Measurements on Ba0.5Sr0.5TiO3 (alloy, Pm-3m) find an optical gap of 3.05 eV (film, spin-coated at 5500 rpm on Si(100), annealed 850 C, reflectance Tauc plot). BaSrTi2O6 (BST 50/50) in No. 123 was studied in DFT (PBEsol), where its computed band gap equals 1.8 eV. Within hybrid DFT (HSE06), AgCuO in No. 67 (ε_[001] = -1%, uniaxial) (remark: doubtful: the step to a band edge, which was taken from another method's bands, may not hold here) is found to have a computed band gap of 1.6 eV. Within DFT-LDA, TaW2MoS8 in P-6m2 (+1% biaxial strain in the (0001) plane, other dimensions held) is found to have a computed band gap of 0.0 eV. SnSi5Ge6 in No. 8 (ε_[100] = -2.4%, uniaxial) was studied in HSE06@PBE, where its computed band gap equals 0.6 eV. Within PBE0, NaLaHfTiO6 in No. 216 is found to have a computed band gap of 4.7 eV. TiBiAl2O6 in No. 146 was studied in HSEsol, where its computed band gap equals 0.0 eV. Within HSE06@PBE, MgZn2S3 in Imm2 is found to have a computed band gap of 3.8 eV. In the lab, CdP2 (P43212) shows a band gap of 2.06 eV (single crystal, 300 K). Within WC, CdP2 (cadmium diphosphide) in No. 98 is found to have a computed band gap of 0.6 eV. GaIn2BP4 in No. 6 was studied in DFT (r2SCAN), where its computed band gap equals 0.5 eV. GeTiO4 in P63 (on the lattice of GeSiO4) was studied in hybrid DFT (HSE06), where its computed band gap equals 6.3 eV. A 2D sheet of Mo3ReS8 was studied in DFT (r2SCAN), where its computed band gap equals 0.0 eV. Experiment gives In0.5Al0.5P (zincblende random alloy, F-43m) a smallest direct gap of 2.6 eV (film, low-temperature optical absorption). Within HSE06@PBE, InAlP2 in No. 156 is found to have a computed band gap of 2.2 eV.